First-principles data

Task: estimate the evGW0 result for lanthanum stannate (Fd-3m, #227).
Answer: calculated electronic band gap 5.2 eV
Measurements on La2Sn2O7 (Fd-3m) find a band gap of 4.3 eV (pyrochlore).

Q: What does DD-r²SCANH with spin-orbit coupling give for GaOF (P41212, #92)?
A: The calculated electronic band gap is 7.3 eV.

Task: estimate the HSE result for disilicon tritelluride (P-31m, #162).
Answer: calculated electronic band gap 0.0 eV
Experimentally, Si2Te3 (P-31c) has a band gap of 2.2 eV.

Task: estimate the HSE result for Sr16TiSn15O48 (I4/m).
Answer: calculated electronic band gap 3.8 eV

Task: estimate the HSE result for MgZrCl6 (P-31c, #163).
Answer: calculated electronic band gap 4.9 eV

Task: estimate the HSE06+D3 result for chalcopyrite silver aluminium sulfide (I-42d, #122).
Answer: calculated electronic band gap 3.3 eV
In the lab, it shows a band gap of 3.13 eV (chalcopyrite).

Task: estimate the HSE result for α-gallium orthophosphate (P3121, #152).
Answer: calculated electronic band gap 6.7 eV
In the lab, it shows a band gap of 7.1 eV.

Task: estimate the r²SCAN result for TiNbN2 (P4/mmm).
Answer: calculated electronic band gap 0.0 eV

Q: What does vdW-DF3-opt2 give for silicon monotelluride (R3m, #160)?
A: The calculated electronic band gap is 0.0 eV.
When SiTe (amorphous) is measured, the optical gap is 1.24 eV (mobility edge to mobility edge transition, pump-probe reflectivity).

Task: estimate the HSE result for Cd15BeO16 (Im-3m, #229) (no spin).
Answer: calculated electronic band gap 0.8 eV

Q: What does G0W0 with spin-orbit coupling give for CaAg2Te2 (P-3m1, #164)?
A: The calculated electronic band gap is 1.8 eV.

Task: estimate the r²SCAN result for ScCoSi (Pnma, #62).
Answer: calculated electronic band gap 0.0 eV

Q: What does HSE give for Zr3AgN (Pm-3m, #221)?
A: The calculated electronic band gap is 0.0 eV.

Task: estimate the HSE result for In2Ge2Te (R-3m, #166).
Answer: calculated electronic band gap 0.0 eV

Q: What does HSE give for Ti2VO5 (Cmcm, #63)?
A: The calculated electronic band gap is 0.0 eV.

Q: What does HSE give for Ga4SiC4 (P63mc, #186)?
A: The calculated electronic band gap is 1.7 eV.